LDA gives Sc2Zn3Ge in R-3m a DOS near E_F (about ±0.2 eV) of 0.725 states/eV per atom.
OFR2 predicts that Ca2PtAuN in P4/mmm (same cell size and shape as Ca2NiAuN) has a DOS near E_F (about ±0.2 eV) of 0.298 states/eV per atom.
HSE06 gives Sc3Pb in Pm-3m a DOS near E_F (about ±0.2 eV) of 1.794 states/eV per atom and a ⟨v_F⟩ of 2.408 10⁵ m/s.
LDA predicts that ZrNiGe2 in P4/nmm has a DOS near E_F (about ±0.2 eV) of 0.612 states/eV per atom.
r2SCAN gives LaFeO3 in Imma a DOS near E_F (about ±0.2 eV) of 0.171 states/eV per atom, a spin polarisation in the vicinity of the Fermi level of -21.65 % and a maximum site-projected spin moment of 4.032 μB. In the lab, LaFeO3 (orthorhombic perovskite, Pnma) shows an ordered moment of 4.6 μB (for Fe).
HSE06 gives nickel monoboride in P63/mmc a DOS near E_F (about ±0.2 eV) of 0.312 states/eV per atom and a ⟨v_F⟩ of 6.639 10⁵ m/s.
SCAN+rVV10 gives AgNi2Sn in P4/mmm a DOS near E_F (about ±0.2 eV) of 0.644 states/eV per atom and a ⟨v_F⟩ of 3.764 10⁵ m/s.
LDA (VWN) predicts that WPd3 in I4/mmm has a DOS near E_F (about ±0.2 eV) of 0.671 states/eV per atom and a ⟨v_F⟩ of 3.875 10⁵ m/s.